First-principles data

titanium telluride Ti3Te4 (C2/m), at 1.5 GPa
functional: GAM
cell volume per atom: 24 Å³ per atom

CH3N3O2S (P-1), +2% uniaxial strain along [001]
functional: HSE06+D3
cell volume per atom: 11 Å³ per atom
measured: unstrained CH3N3O2S (P-1): volume = 11.45 Å³/atom (120 K, diffraction)

BaSrMg5Hg5 (Pmmm)
functional: PET-OMat-S (machine-learned potential)
cell volume per atom: 27 Å³ per atom

Ta3Ru (P4/mmm), -0.75% biaxial strain in the (001) plane
functional: r2SCAN meta-GGA
cell volume per atom: 17 Å³ per atom

Sn2C11Si (R3m)
functional: r2SCAN meta-GGA
cell volume per atom: 9 Å³ per atom

cadmium beryllium telluride Cd2Be3Te5 (I-4m2)
functional: r2SCAN meta-GGA
cell volume per atom: 27 Å³ per atom

intermetallic WNi2 (Cmcm)
functional: MACE-MPA-0 (machine-learned potential)
cell volume per atom: 13 Å³ per atom

fcc Cu
functional: PET-OMat-S (machine-learned potential)
cell volume per atom: 12 Å³ per atom
measured: volume = 11.50 Å³/atom (diffraction)

ytterbium nickel oxide YbNi2O4 (C2/m)
functional: r2SCAN meta-GGA
cell volume per atom: 11 Å³ per atom

calcium silver antimonide CaAgSb (Pnma)
functional: optB88-vdW
cell volume per atom: 25 Å³ per atom
measured: volume = 24.75 Å³/atom (diffraction)

gallium sulfide GaS (R-3m)
functional: HSE06+D3
cell volume per atom: 22 Å³ per atom
measured: GaS (P63/mmc): volume = 21.57 Å³/atom (diffraction)

H4MnO2Cl2 (C2/m), +3% uniaxial strain along [001]
functional: GGA-PBEsol
remark: not the ground state
cell volume per atom: 13 Å³ per atom
measured: unstrained H4MnO2Cl2 (C2/m): volume = 13.22 Å³/atom (diffraction)

NiGe3S4 (Pmmm)
functional: GGA-PBEsol
cell volume per atom: 17 Å³ per atom

intermetallic W5Ag3 (C2/m)
functional: GGA-PBEsol
cell volume per atom: 16 Å³ per atom

RuPN (Cm)
functional: PET-OMat-S (machine-learned potential)
cell volume per atom: 12 Å³ per atom

Cu2ZnGeSTe3 (Cm)
functional: GGA-PBEsol
cell volume per atom: 24 Å³ per atom

CdHg3S4 (P-43m), +1.5% biaxial strain in the (110) plane
functional: MACE-MPA-0+D3(BJ) (machine-learned potential)
cell volume per atom: 26 Å³ per atom

Fe3Pt2Ni3 (R3m)
functional: EAM (force field)
cell volume per atom: 12 Å³ per atom

niobium sulfide NbS2 (Fmm2)
functional: vdW-DF-cx
cell volume per atom: 19 Å³ per atom

Be4CdSe2Te3 (R3m)
functional: PET-OMat-S (machine-learned potential)
cell volume per atom: 23 Å³ per atom

AuCu2GeTe4 (I-42m), +1% biaxial strain in the (001) plane
functional: PET-MAD-S 1.6 (machine-learned potential)
cell volume per atom: 28 Å³ per atom

intermetallic YPd2Al (P63/mmc), -1% biaxial strain in the (0001) plane
functional: PET-OMAD-S (machine-learned potential)
cell volume per atom: 18 Å³ per atom

niobium vanadium oxide NbVO5 (Cc), +2% uniaxial strain along [010]
functional: PET-OMAD-S (machine-learned potential)
cell volume per atom: 11 Å³ per atom

molybdenum selenide MoSe3 (Imma)
functional: DFT-LDA
cell volume per atom: 22 Å³ per atom

C6H4BrNO (P21/c), at 2 GPa
functional: r2SCAN+D3(BJ)-ATM
cell volume per atom: 11 Å³ per atom
measured: C6H4BrNO (P21/c) at ambient pressure: volume = 12.52 Å³/atom (290 K, diffraction)

intermetallic Ti6IrBi (Pm-3), at 1.5 GPa
functional: PET-OMat-S (machine-learned potential)
cell volume per atom: 17 Å³ per atom

intermetallic MnPd3Ni12 (P4/mmm)
functional: GGA-PBEsol
cell volume per atom: 11 Å³ per atom

intermetallic LuMn2Sn2 (I4/mmm)
functional: GGA-PBEsol
remark: not the ground state
cell volume per atom: 19 Å³ per atom

C22H12S2 (P21), at 4 GPa
functional: rVV10
cell volume per atom: 9 Å³ per atom
measured: C22H12S2 (P21) at ambient pressure: volume = 10.66 Å³/atom (293 K, diffraction)

Pt2Co3Ni2Al7 (P2/m)
functional: GGA-PBEsol
cell volume per atom: 12 Å³ per atom

intermetallic Co4Pd5PtNi2 (P1), P1 order with 35% unlike pairs
functional: GGA-PBEsol
cell volume per atom: 13 Å³ per atom

ordered LiSn0.5Ge0.5Te2 (Cm)
functional: GGA-PBEsol
cell volume per atom: 29 Å³ per atom